According to M06-SX, Ca2AgInSe4 (I-42m, tetragonal) has a calculated E_gap of 2.43 eV.
At the DFT (LDA) level, Sc2CdO4 (R3m, rhombohedral) (with the lattice vectors of Sc2ZnO4) shows a calculated E_gap of 2.42 eV.
According to DFT-PBEsol, In4P2NSb (P3m1, trigonal) has a calculated E_gap of 0.00 eV.
According to DFT (LDA), KTlI2 (R3m) has a calculated E_gap of 2.54 eV.
According to r2SCAN+SOC, InGa2Te2 (Cm) has a calculated E_gap of 0.00 eV.
At the optB88-vdW level, SnGeSiO6 (P312, trigonal) shows a calculated E_gap of 1.88 eV.
At the DFT (r2SCAN) level, InGaNAs (P3m1, trigonal) shows a calculated E_gap of 0.00 eV.
At the hybrid DFT (HSE06) level, MgLa2Zn3Al4 (P-4m2, tetragonal) shows a calculated E_gap of 0.00 eV.
According to hybrid DFT (HSE06), monoclinic Cu2SiS3 has a calculated E_gap of 2.52 eV. Measurements on it find a band gap of 2.56 eV (powder).
At the r2SCAN+D3(BJ)-ATM level, HgMg2S2Se (R3m, rhombohedral) shows a calculated E_gap of 1.17 eV.
According to AM05, In2GaN3 (P-3m1, trigonal) (+1.5% strain along [0001], no Poisson relaxation) has a calculated E_gap of 0.26 eV.
According to DFT (r2SCAN), CaZnMo2O8 (I-4, tetragonal) has a calculated E_gap of 2.82 eV.
At the OFR2 level, ScHfV2P2 (I4mm) shows a calculated E_gap of 0.00 eV.
At the hybrid DFT (HSE06) level, GaAlN2 (R-3m, rhombohedral) (+2.25% strain along [0001], no Poisson relaxation) shows a calculated E_gap of 3.10 eV.
At the GW (G₀W₀@PBEsol) level, MgCN2 (R-3m) (+1% biaxial strain in the (0001) plane) shows a calculated E_gap of 6.15 eV.
At the hybrid DFT (HSE06) level, CaZnGeS4 (I-4, tetragonal) shows a calculated E_gap of 3.10 eV.